{"formula": "hR24-tungsten triboride", "sg": "R3̄m, No. 166", "case": "vanadium substituting for W, 12.5% V doping", "xc": "r²SCAN", "cell parameter a [Å]": 5.187, "lattice parameter c [Å]": 9.333, "mean distance between the dopant and its 12 nearest neighbours [Å]": 2.298, "lattice volume change on a per-atom basis [%]": -0.869}
{"formula": "Sn₂Ru", "sg": "I4/mcm, No. 140", "case": "In substituting for Ru, 1 out of 8", "xc": "r²SCAN", "cell parameter a [Å]": 6.521, "lattice parameter c [Å]": 5.742, "mean distance between the dopant and its 10 nearest neighbours [Å]": 2.948, "lattice volume change on a per-atom basis [%]": 3.640}
{"formula": "Co₂Yb", "sg": "Fd3̄m, No. 227", "case": "Ti substituting for Yb, 12.5% Ti doping", "xc": "PBEsol", "remark": "doubtful", "cell parameter a [Å]": 6.831, "mean distance between the dopant and its 16 nearest neighbours [Å]": 2.810}
{"formula": "ZnBeSe₂", "sg": "Pmc2₁, No. 26", "xc": "HSE06", "cell parameter a [Å]": 3.805, "cell length b [Å]": 6.660, "lattice parameter c [Å]": 6.296, "mass density [g/cc]": 4.836, "mean nearest-neighbor separation [Å]": 2.291, "min. internuclear distance [Å]": 2.227}
{"formula": "MgBeSi2P4", "sg": "I-4", "case": "Au substituting for Mg, 1 in 4", "xc": "r²SCAN", "cell parameter a [Å]": 5.315, "lattice parameter c [Å]": 10.50, "mean distance between the dopant and its 4 nearest neighbours [Å]": 2.423, "lattice volume change on a per-atom basis [%]": -1.000}
{"formula": "PtFeMn₆", "sg": "P4/mmm, No. 123", "xc": "PBEsol", "remark": "doubtful", "cell parameter a [Å]": 3.580, "lattice parameter c [Å]": 7.065}
{"formula": "Al₃Ga₄P₇", "sg": "I4̄m2, No. 119", "case": "O substituting for P (site 3 of 4), 7.14% O doping", "xc": "r²SCAN", "cell parameter a [Å]": 3.837, "lattice parameter c [Å]": 37.85}
{"formula": "Sr2Cu2ZnO2S2", "sg": "I4/mmm", "lab value": "a = 4.008, c = 17.72 Å (powder X-ray diffraction)", "xc": "HSE06", "cell parameter a [Å]": 4.004, "lattice parameter c [Å]": 17.82, "mass density [g/cc]": 5.392, "mean nearest-neighbor separation [Å]": 2.321, "min. internuclear distance [Å]": 2.002}